Within PBEsol, CoFe2Mn [I4/mmm] (remark: doubtful) is found to have a magnetic moment per atom of 0.49 μ_B/atom.

Ag2GeSTe2 [Cmc2_1] (-0.8% uniaxial strain along [100]) was studied in PBEsol, where its calculated energy gap equals 0.00 eV.

NaBiS2 [R3m] (R3m order with 55% unlike pairs) was studied in PET-OMAD-S (machine-learned potential), where its V/N equals 23.7 Å^3/atom.

Ni3PdPtCo5 [Amm2] was studied in WC, where its average DOS within approximately ±0.2 eV of the Fermi level equals 1.082 states/eV per atom, its electron spin polarization in an energy window around EF equals -72.55 % and its largest local spin magnetic moment μ_spin equals 1.764 μ_B.

Within HSE06, KAu2PO4 [I-42m] (on the lattice of KAg2PO4) (remark: doubtful) is found to have a calculated energy gap of 0.78 eV.

NiRu2Ti [P4/mmm] (on the lattice of WRu2Ni) was studied in WC, where its average DOS within approximately ±0.2 eV of the Fermi level equals 1.028 states/eV per atom, its average band velocity magnitude at EF equals 3.786 10⁵ m/s and its largest local spin magnetic moment μ_spin equals 0.000 μ_B.

Within MACE-MPA-0 (machine-learned potential), Y2Ge2O7 [C2/c] is found to have a V/N of 14.5 Å^3/atom. Measurements on Y2Ge2O7 (P41212) find a volume of 13.02 Å³/atom (diffraction).

Within r2SCAN, Y2LaCaTe4 [P2/m] (+1.6% uniaxial strain along [001]) is found to have a calculated energy gap of 0.00 eV.

Within LDA, HgSn2PbSe4 [Cmmm] is found to have an average DOS within approximately ±0.2 eV of the Fermi level of 0.158 states/eV per atom.

Ag2Sc3 [I4/mmm] was studied in PET-OMat-S (machine-learned potential) (remark: without LO-TO splitting), where its maximum zone-center phonon frequency (no LO-TO splitting) equals 213 cm⁻¹.

Within r2SCAN, ZrHf2Pb2O8 [C2/m] (at 10 GPa) is found to have a maximum distance from O to its first-shell neighbors of 2.344 Å and a relative volume variation of -8.900 %.

RbTaF6 [Cmme] (at 2.5 GPa) was studied in r2SCAN+D3(BJ) (remark: doubtful), where its hole effective mass mh* harmonically averaged over directions equals 3.385 mₑ.

Sr2GeO2S2 [C2/m] was studied in MACE-MPA-0 (machine-learned potential), where its enthalpy of formation equals -1.90 eV/atom.

A-site-ordered Mn2NdBaO6 was studied in r2SCAN, where its average DOS within approximately ±0.2 eV of the Fermi level equals 0.102 states/eV per atom, its electron spin polarization in an energy window around EF equals 100 % and its largest local spin magnetic moment μ_spin equals 3.302 μ_B.

Within rVV10, C4H6Cl10Ge4 [P-1] (on the lattice of C4H6Cl10Si4) is found to have a calculated energy gap of 3.36 eV.

MnBaSb2O8 [C2/m] (spins parallel) was studied in LDA, where its magnetic moment per atom equals 0.25 μ_B/atom.